HISS run on triclinic GaZn3 [P-1] finished: mean atomic volume = 16 Å^3/atom
GGA-PBEsol run on MnPd2Pb [Fm-3m], +1.2% biaxial strain in the (001) plane finished: mean atomic volume = 17 Å^3/atom
HSE run on tetragonal Au2CuAsSe4 [I-42m] finished: mean atomic volume = 24 Å^3/atom
GGA-PBEsol run on monoclinic Au3AgCsRbP2 [Cm] finished: mean atomic volume = 32 Å^3/atom
r²SCAN run on tetragonal SnPb3SeTe3 [P4/mmm] finished: mean atomic volume = 33 Å^3/atom
GGA-PBEsol run on tetragonal ordered Cs1.5Rb0.5S [P-4m2] finished: mean atomic volume = 42 Å^3/atom
HSE run on orthorhombic PtRhMo2 [Pmmm] finished: mean atomic volume = 15 Å^3/atom
DFT-LDA run on orthorhombic ordered Mg0.4Cd0.6S [Imm2], +2% biaxial strain parallel to (100) finished: mean atomic volume = 24 Å^3/atom
PET-OMat-S (machine-learned potential) run on orthorhombic SnNi2Zr2 [Cmmm] finished: mean atomic volume = 18 Å^3/atom; vs measured: SnNi2Zr2 (P4/mbm): volume = 17.05 Å³/atom (diffraction)
r²SCAN run on Mg4IrCu [I422], at 5 GPa finished: mean atomic volume = 17 Å^3/atom
r²SCAN run on tetragonal Tl2NaRbSi2 [P4mm] finished: mean atomic volume = 30 Å^3/atom
r²SCAN+D3(BJ) run on laitakarite (Bi4Se3), under uniaxial strain of -1.5% in the [1-100] direction finished: mean atomic volume = 31 Å^3/atom; vs measured: unstrained Bi4Se3 (R-3m): volume = 30.08 Å³/atom (diffraction)
PET-OMAD-S (machine-learned potential) run on RbSnBr3 [R-3c] finished: mean atomic volume = 37 Å^3/atom
GGA-PBEsol run on orthorhombic GaAuV4 [Cmmm] finished: mean atomic volume = 14 Å^3/atom
TM run on tetragonal Al2InPAs2 [I-4m2], under uniaxial strain of -3% in the [110] direction finished: mean atomic volume = 23 Å^3/atom
PET-OMat-S+D3(BJ) (machine-learned potential) run on orthorhombic ordered ZnS0.5Se0.5 [Pmc21] finished: mean atomic volume = 21 Å^3/atom
WC run on cubic CuIr7 [Fm-3m] finished: mean atomic volume = 14 Å^3/atom
GGA-PBEsol run on tetragonal SnAg2MgSe4 [I-42m], -0.5% biaxial strain parallel to (100) finished: mean atomic volume = 27 Å^3/atom
GGA-PBEsol run on tetragonal CdKRbTe2 [I-4m2] finished: mean atomic volume = 38 Å^3/atom
r²SCAN run on tetragonal CuSrO2, -1.6% biaxial strain parallel to (001) finished: mean atomic volume = 13 Å^3/atom
GGA-PBEsol run on tetragonal Zn2CdMgS4 [I-42m], under uniaxial strain of +0.75% in the [110] direction finished: mean atomic volume = 21 Å^3/atom
r²SCAN run on monoclinic Bi2LaAs [C2/m] finished: mean atomic volume = 29 Å^3/atom
SevenNet-l3i5 (machine-learned potential) run on orthorhombic Al4CuCoTi4 [Amm2] finished: mean atomic volume = 15 Å^3/atom
MACE-MPA-0+D3(BJ) (machine-learned potential) run on monoclinic AlGaIn2As3P [Cm], -1% biaxial strain parallel to (001) finished: mean atomic volume = 25 Å^3/atom
r²SCAN+D4 run on triclinic In4Ba6AsP7 [P1] finished: mean atomic volume = 30 Å^3/atom
r²SCAN50 run on rhombohedral Mn3CaO6 [R3] finished: mean atomic volume = 11 Å^3/atom; vs measured: Mn3CaO6 (P21/c): volume = 10.85 Å³/atom (diffraction)
PET-MAD-S 1.6 (machine-learned potential) run on Mg3CdTe4 [P-43m], -0.5% uniaxial strain along [111] finished: mean atomic volume = 34 Å^3/atom
GGA-PBEsol run on orthorhombic ThMg2S4 [Cmmm] finished: mean atomic volume = 22 Å^3/atom
r²SCAN run on tetragonal Al2GaFe3 [P4/mmm] (remark: doubtful: it relaxed to a cell whose proportions differ from the given one's by over 8%) finished: mean atomic volume = 13 Å^3/atom
SevenNet-l3i5+D3(BJ) (machine-learned potential) run on tetragonal lithium thiogallate [I-42d] finished: mean atomic volume = 19 Å^3/atom; vs measured: LiGaS2 (Pna21): volume = 19.90 Å³/atom (diffraction)
GGA-PBEsol run on tetragonal Ga2AuZr [P4/mmm], P = 1.5 GPa finished: mean atomic volume = 17 Å^3/atom
optB88-vdW run on Cs2SeI4 [I4/mmm], +2.4% biaxial strain in the (001) plane finished: mean atomic volume = 53 Å^3/atom